Q: What does r²SCAN give for TaLi7O6 in R3?
A: The computed smallest direct gap is 5.199 eV.

Task: estimate the HSE result for ordered Sn0.1875Si0.8125 in R3m.
Answer: computed smallest direct gap 0.876 eV

Task: estimate the HSE result for Zn4PbS5 in I-4m2.
Answer: computed smallest direct gap 2.419 eV

Q: What does HSE give for ordered MgTiIrIn0.5Al0.5 in P-4m2 (-0.5% (001) biaxial strain)?
A: The computed smallest direct gap is 1.537 eV, the median of the energy distribution of optical transitions is 3.505 eV, the E_strain is -0.183 meV per atom and the mean in-plane normal stress in the tension-positive convention is -0.756 GPa.

Q: What does PBE0 give for Mo2WS2Se2Te2 in P3m1 (-2% (0001) biaxial strain)?
A: The computed smallest direct gap is 1.308 eV.

Q: What does r²SCAN give for Sn2LaKO6 in I-42m (-1% (001) biaxial strain)?
A: The computed smallest direct gap is 2.570 eV.

As measured, BaSe (phase not stated) has a smallest direct gap of 3.66 eV (2 K, at X).
Task: estimate the HSE12s result for barium selenide (BaSe) in P63/mmc.
Answer: computed smallest direct gap 2.785 eV

Q: What does HSE give for V2AgScO7 in C2 (-0.8% [100] uniaxial strain)?
A: The computed smallest direct gap is 3.670 eV, the E_strain is 0.313 meV per atom and the uniaxial stress σ (positive in tension) is -0.779 GPa.

Task: estimate the HSE result for ZnNa2SiTe4 in I-4 (remark: doubtful: it relaxed to a cell whose proportions differ from the given one's by over 8%).
Answer: computed smallest direct gap 2.617 eV and hole eff. mass (directional harmonic avg.) 0.445 m₀

Task: estimate the r²SCAN result for C3H7NO2 in P-1.
Answer: computed smallest direct gap 6.390 eV

Task: estimate the GW (G0W0 from PBEsol) result for MgPbS2 in P3m1 (external pressure of 8 GPa).
Answer: computed smallest direct gap 1.687 eV

Task: estimate the revPBE0 result for ScSb3Se4Te2 in Cm (-3% [010] uniaxial strain, lateral dimensions fixed).
Answer: computed smallest direct gap 1.811 eV

Q: What does mBJ give for Pb3Si3N8 in P-6?
A: The computed smallest direct gap is 1.101 eV.

Task: estimate the GGA-PBEsol result for ordered Zn0.375Cd0.625S in Pm.
Answer: computed smallest direct gap 1.252 eV

Task: estimate the r2SCAN+rVV10 result for C8H7ClO2Ru in P-1.
Answer: computed smallest direct gap 2.974 eV

Q: What does r2SCAN+D4 give for C8H10ClN3O in P-1 (external pressure of 1 GPa)?
A: The computed smallest direct gap is 2.991 eV.

Q: What does HSE give for ordered CuIn0.25Ga0.25Al0.5S2 in Amm2 (-1% [100] uniaxial strain)?
A: The computed smallest direct gap is 2.003 eV.

Task: estimate the HSE result for Zn5HgS5Se in P3m1 (-0.8% [0001] uniaxial strain).
Answer: computed smallest direct gap 2.105 eV, median of the energy distribution of optical transitions 7.250 eV, E_strain 0.492 meV per atom and uniaxial stress σ (positive in tension) -0.891 GPa

Task: estimate the PBEsol+D3 result for CsMgZn3As3 in Pmm2.
Answer: computed smallest direct gap 0.235 eV

Q: What does GGA-PBEsol give for HfSc2BaO6 in P4/mmm?
A: The computed smallest direct gap is 1.548 eV.

Q: What does DSH give for C10H12P2O4 in P-1?
A: The computed smallest direct gap is 6.665 eV.

Task: estimate the LC-ωPBE result for GeCl3F3Si in C2/m (external pressure of 3 GPa).
Answer: computed smallest direct gap 11.92 eV

Task: estimate the DD-r2SCANH result for C4H3N3 in Pc (+4.5% [001] uniaxial strain, lateral dimensions fixed).
Answer: computed smallest direct gap 7.627 eV

Task: estimate the HSE result for Sr8SnPbO12 in R-3 (+1% uniaxial strain along [11-20]).
Answer: computed smallest direct gap 3.898 eV and median of the energy distribution of optical transitions 9.911 eV

Task: estimate the GW (G0W0 from r2SCAN) result for Hg6PbZnS8 in Pm.
Answer: computed smallest direct gap 1.291 eV

Experimentally, PbCl2 (Pnma) has a band gap of 4.86 eV (probably a direct gap, at an unstated temperature, from optical spectra, on microcrystals embedded in NaCl).
Q: What does HSE give for cotunnite (lead chloride)?
A: The computed smallest direct gap is 5.048 eV and the hole eff. mass (directional harmonic avg.) is 1.671 m₀.

Task: estimate the r²SCAN result for ordered CdSe0.5Te0.5 in P-4m2.
Answer: computed smallest direct gap 0.915 eV

Task: estimate the TPSSh result for GeSi5 in P2/c (+2% (001) biaxial strain).
Answer: computed smallest direct gap 0.783 eV

Task: estimate the HSE result for Al3In4P4As3 in R3m (at the lattice parameters of In4Al3P4Sb3).
Answer: computed smallest direct gap 0.918 eV

Q: What does HSE give for ordered Ba0.5Sr0.5O2 in C2/m (external pressure of 4 GPa)?
A: The computed smallest direct gap is 4.293 eV and the median of the energy distribution of optical transitions is 11.70 eV.

Q: What does MS2 give for Ga2AlAs3 in I-4m2?
A: The computed smallest direct gap is 1.374 eV.

Task: estimate the r2SCAN+rVV10 result for C8H18N2O4 in C2/m.
Answer: computed smallest direct gap 5.532 eV